First-principles data

## tetragonal CdCs<sub>3</sub>Br<sub>5</sub> (space group I4/mcm), substitutional Ga on the Cd site (Ga<sub>Cd</sub>), 1 of 4 replaced
DFT-r2SCAN results
total spin moment m<sub>s</sub> of the cell: 1 μB
largest on-site spin moment: 0.322 μB

## Au5Sn2Sb2 (space group C2/m), neutral Sn-on-Sb antisite, 27-atom cell
r²SCAN+SOC results
D(E) averaged from about 0.4 eV below to about 0.4 eV above E<sub>F</sub>: 0.363 states/eV per atom

## Zr2Mo3Ge4 (space group P21/c), (100) surface, 12.8 Å film
DFT-r2SCAN results
mean NN distance: 2.586 Å
height difference between the highest and lowest nuclei in the film: 11.79 Å
minimum distance between any two atoms: 2.469 Å

## pyroxene MnNaGe<sub>2</sub>O<sub>6</sub>
DFT-r2SCAN results
largest on-site spin moment: 3.459 μB
lab value: ordered moment 1.92 μB (for Mn, 3 K, neutron powder diffraction)